Computed values

According to r²SCAN+rVV10, PbCuAsS3 (Pmn21) has an average volume per atom of 22.5 Å3/atom. Experiment gives PbCuAsS3 (Pmn21) a volume of 22.44 Å³/atom (diffraction).